First-principles data

MoTcP2 [Pmn21] / r²SCAN / volume: 14.1 A^3/atom
RuVO5 [P-1, No. 2] / r2SCAN+rVV10 / largest local moment: 1.00 μ_B / μ_0M: 0.00 T
GeSi2O2 [P1, No. 1] / r²SCAN / calculated density: 3.23 g/cm^3 / energy relative to competing phases: 65 meV atom⁻¹ / cohesive energy: 5.53 eV atom⁻¹
kesterite copper zinc silicon sulfide / derived from AFQMC on cohesion (with the RPA's size correction) / correlation energy contribution to cohesion: 1.74 eV atom⁻¹
rock salt silver bromide / r²SCAN / calculated density: 6.44 g/cm^3 / energy relative to competing phases: -54 meV atom⁻¹ / cohesive energy: 2.56 eV atom⁻¹ [lab value: density 6.48 g/cm³ (298 K), cohesive energy 118.7 kcal/mol (NaCl type)]
Li3Nb6O11 [P-3m1, No. 164] / r²SCAN / calculated density: 5.38 g/cm^3 / energy relative to competing phases: 121 meV atom⁻¹ / cohesive energy: 6.24 eV atom⁻¹ / N(E_F): 0.04 per eV per atom
Sn2NbSiS6 [P21] / r2SCAN+rVV10 / magnetization M: 0.00 μB per atom
Mn2CuGa(112) surface [I4/mmm, No. 139] / r²SCAN / work function φ: 4.47 eV
Mg3VNiCu [F-43m, No. 216] / r²SCAN / elastic shear modulus: 49 GPa / modulus of elasticity in tension: 121 GPa
Mn3IrCu2 [C2/m, No. 12] / r²SCAN / largest local moment: 3.70 μ_B / μ_0M: 0.00 T / modulus of the electron spin polarization P(E_F): 0.00 % / energy advantage of parallel spin alignment over the best alternative arrangement: -270 meV per magnetic atom
Au3AlO4 [Cccm, No. 66] / r²SCAN / volume: 14.7 A^3/atom
hafnium oxide (HfO2) [Pca21, No. 29] / the RPA on the volume (on r2SCAN's orbitals) / RPA equilibrium volume: 10.94 A^3/atom [lab value: HfO2 (P21/c): volume 11.53 Å³/atom (diffraction)]
CoGaGeO5 [P4/nmm, No. 129] / r2SCAN+U (remark: the magnetic order is undecided) / magnetization M: 0.00 μB per atom
ScRe2C2(10-10) surface [P-3m1, No. 164] / r²SCAN / surface energy per unit area: 2.85 J/m^2
Fe2Ni [I4/mmm, No. 139] / a learned potential, on a structure that the potential relaxed and DFT didn't / mean atomic volume of the structure optimised with a machine-learned potential and not with DFT: 11.55 A^3/atom / formation energy from a machine-learning potential on its own relaxed structure without DFT relaxation: 0.012 eV atom⁻¹ / MLIP energy above competing phases (MLIP-relaxed structure, no DFT relaxation): 65 meV atom⁻¹
In2GeSe5 [C2221, No. 20] / r2SCAN+rVV10 / volume: 28.3 A^3/atom